| Formula | Space group | System | experiment | Functional | Remark | Result |
|---|---|---|---|---|---|---|
| La2SbF2Cl | P4mm | - | - | r2SCAN | - | lowest zone-centre optic mode frequency (negative when imaginary) 59.43 1/cm |
| Ge3Si5 | Amm2 | -2.4% uniaxial deformation along [010], cell otherwise fixed | - | GFN1-xTB (tight binding) | - | lowest zone-centre optic mode frequency (negative when imaginary) 60.51 1/cm |
| intermetallic Ni2CuAl3 | P4mm | - | - | PBE | - | average DOS within approximately ±0.2 eV of the Fermi level 0.355 states/eV per atom |
| hexagonal Ni2In | - | at 6 gigapascals | - | LDA | - | calculated VBM–CBM gap 0.0 eV |
| gallium aluminum indium oxide (Ga2AlInO6) | R3 | - | - | r2SCAN | - | calculated lowest direct band-gap energy E_dir 3.442 eV |
| zinc-blende InP | F-43m | +2.4% shear strain between [110] and [001] | - | PBE+D3(BJ) | - | strain energy 1.940 meV/atom; stress in shear 1.004 GPa |
| gallium aluminum arsenide (Ga3Al5As8) | P3m1 | P3m1 chemical order, 25% hetero-pairs | - | PBE | - | formation energy -0.4 eV per atom |
| intermetallic FePt2Ni | P4/mmm | uniaxial [001] strain of +1% | - | revPBE | - | net magnetic moment μ 1.2 μB per atom |
| intermetallic Ti2TaCo6Al3 | Pmm2 | +0.5% biaxial strain parallel to (001) | - | EAM (force field) | - | strain energy 0.264 meV/atom; ⟨σ∥⟩ (tension positive) 0.614 GPa |
| half-Heusler ZrCoBi | - | ε_biax = +4.5% in the (110) plane, all other strains zero | - | r2SCAN | doubtful | me* 1.68 mₑ |
| calcium cadmium aluminum arsenide (Ca2Cd2AlAs) | P-6 | +1% biaxial strain parallel to (0001) | - | r2SCAN | - | average DOS within approximately ±0.4 eV of the Fermi level 0.261 states/eV per atom |
| indium gallium aluminum arsenide (In2GaAl3As6) | Cm | +1% biaxial strain parallel to (010) | - | PBE | doubtful | directional harmonic mean hole mass ⟨1/mh*⟩⁻¹ 0.083 mₑ |
| Na2GeO3 | Cmc21 | - | - | LDA | - | me* 0.41 mₑ |
| thallium indium iodide (TlInI2) | P4/mmm | - | - | RPBE | doubtful | me* 0.35 mₑ |
| In3GaSe4 | I422 | - | - | PBE | - | V/N 28 A^3/atom |
| Cu2Sb3Sn | Amm2 | at 1.5 GPa | - | PBEsol | - | average DOS within approximately ±0.2 eV of the Fermi level 0.444 states/eV per atom |
| FeTaO2Te2 | P2/m | - | - | LAK | doubtful: it includes the strain energy of another functional's geometry | formation energy -1.1 eV per atom |
| rhodium platinum oxide (RhPtO4) | Pmmm | +2.4% biaxial strain parallel to (001) | - | PBE | - | longest Rh bond length in the first coordination shell 2.052 angstrom; (001) out-of-plane strain -1.282 % |
| yttrium scandium titanium oxide (YScTi2O6) | P21/c | - | - | MACE-MPA-0 (machine-learned potential) | - | V/N 12 A^3/atom |
| CsKTeCl6 | F-43m | - | - | PBE | - | calculated VBM–CBM gap 2.7 eV |
| ZrSiC2 | P3m1 | - | - | PBE | - | V/N 13 A^3/atom |
| magnesium lead oxide (MgPbO2) | P4mm | - | - | rev-vdW-DF2 | - | formation energy -1.9 eV per atom |
| HfSnS2Se2 | - | ultrathin sheet | - | RPBE | doubtful | work function 6.0 eV |
| intermetallic SrLa | Cmmm | - | - | AM05 | - | V/N 42 A^3/atom |
| palladium nickel silicide (Pd4Ni2Si3) | Amm2 | - | - | LDA | - | average DOS within approximately ±0.2 eV of the Fermi level 0.227 states/eV per atom |
| cubic perovskite CsPbF3 | - | - | - | PET-OMAD-S (machine-learned potential) | without LO-TO splitting | ω_max(Γ) 181 1/cm |
| intermetallic LaTiGa4 | P6/mmm | - | - | PET-OMat-S (machine-learned potential) | - | formation energy -0.4 eV per atom |
| TaVO5 | Pmc21 | - | TaVO5 (Pnma): volume 16.19 Å³/atom (diffraction) | PBEsol | - | V/N 12 A^3/atom |
| W5HfCN5 | P3m1 | on the lattice of Ti5HfCN5 | - | PBE | - | average DOS within approximately ±0.4 eV of the Fermi level 0.453 states/eV per atom |
| magnesium zinc sulfide (MgZn3S4) | Pm | - | - | PBE | - | me* 0.19 mₑ |
| magnesium phosphide (Mg3P2) | P-3m1 | - | Mg3P2 (Ia-3): band gap 1.6 eV (approximate value) | PBE | - | calculated lowest direct band-gap energy E_dir 1.838 eV |
| monoclinic ZrO2 | P21/c | +2% biaxial strain parallel to (001) | - | PBEsol | doubtful | me* 1.49 mₑ |